Calculated properties

Na3BiO4 [I-42m], (100) surface, 13.1 Å film by r²SCAN → conduction band minimum below the vacuum level 4.92 eV
tungsten molybdenum silicide W$_2$MoSi$_6$ [Fmmm], (100) surface plane, 4.6-Å-thick slab by GGA-PBE → calculated bandgap 0.00 eV
TiMoCo intermetallic [Ima2], (010) surface plane, 11.7-Å-thick slab by r²SCAN → E$_{vac}$ − E$_F$ 3.65 eV
Al$_2$PSb [P-4m2], neutral Al-on-Sb antisite defect (Al$_{\mathrm{Sb}}$), 32-atom supercell by LDA (remark: doubtful: the moment doesn't fit the electron count, so bands are partly filled on this k-mesh) → net μ$_{spin}$ per cell 1.268 Bohr magnetons, maximum site-projected spin moment 0.353 Bohr magnetons
titanium nickel germanide TiNiGe [Pnma], (001) surface plane, 14.1-Å-thick slab by GGA-PBEsol → nearest-neighbor distance averaged over all atoms 2.424 Å, slab thickness between the outermost nuclei 12.80 Å, shortest nearest-neighbor distance 2.308 Å
Cu3Au-type MnPt$_3$, (111) surface plane, 15.6-Å-thick slab by GGA-PBEsol (remark: doubtful) → density of states N(E) averaged over approximately E$_F$ ± 0.2 eV 0.876 states/eV per atom, degree of spin polarisation around E$_F$ 12.27 %
InAl3O6 [R3] by GGA-PBEsol → incompressibility 215 GPa
AgCuAl$_2$ intermetallic [Pmmm], (110) surface plane, 10.2-Å-thick slab by PW91 → calculated bandgap 0.00 eV
MoSi$_3$C$_4$ [Cm] by GFN1-xTB (tight binding) → density of states N(E) averaged over approximately E$_F$ ± 0.4 eV 0.273 states/eV per atom
hafnium zirconium nitride Hf$_3$ZrN$_4$ [Cm] by GGA-PBE → density of states N(E) averaged over approximately E$_F$ ± 0.4 eV 0.251 states/eV per atom
barium sulfide BaS$_2$ [C2/c] by PBE+D3 → calculated bandgap 1.54 eV [measured: BaS2 (C2/c): band gap 2.7 eV (film, 295 K, optical transmission)]
calcium gallium arsenide CaGa$_2$As$_2$ [R-3m], (11-20) surface plane, 8.1-Å-thick slab by GGA-PBE → VBM depth below vacuum 3.73 eV
Al$_5$InGa$_2$P$_2$As$_6$ [Pm] by r²SCAN (remark: doubtful: it includes the strain energy of another functional's geometry) → energy relative to the composition-weighted average of In$_3$GaPAs$_3$ and Al$_3$GaPAs$_3$ in their Pm forms 3.865 meV atom⁻¹
In$_4$Ga$_4$As$_4$Bi$_3$Sb [R3m] by PET-OMat-S (machine-learned potential) → modulus of rigidity (Hill average) 23.46 GPa, Young's modulus E in the Hill approximation 59.17 GPa, elastic stiffness c11 78.47 GPa, elastic stiffness c12 28.17 GPa, elastic stiffness c13 18.28 GPa, elastic stiffness c33 85.21 GPa
LuCoTeSe [P3m1], (11-20) surface, 3.7 Å film by revPBE (remark: doubtful: it includes the strain energy of another functional's geometry) → surface energy γ 0.29 J m⁻²
In3TeSeS [P3m1], (11-20) surface, 4.1 Å film by GGA-PBE (remark: doubtful: it includes the strain energy of another functional's geometry) → surface energy γ 0.14 J m⁻²